Calculated properties

Crystal, Symmetry, Theory, Mean atomic volume [Å³/atom], measured
S3SnTl2, C2/m, DFT (r2SCAN), 28.3, volume 27.15 Å³/atom (diffraction)
CsCuS6, P-1, DFT-PBEsol, 24.9, volume 25.24 Å³/atom (diffraction)
Rh2O3, R-3c, PBE0, 10.4, -
cuprostibite (dicopper antimonide), -, "MACE-MPA-0 (a learned potential that was trained on PBE), at its own relaxed structure and not DFT's", 16.5, volume 16.28 Å³/atom (diffraction)
elpasolite CABB, -, PBE+D3, 36.1, -
potassium magnesium carbonate, R-3m, HSE06+D3, 11.7, -
CdCsSe3Tb, Cmcm, vdW-DF3-opt2, 30.8, "volume 31.23 Å³/atom (153 K, diffraction)"
Ge2Hf3, P4/mbm, DFT (r2SCAN), 18.8, -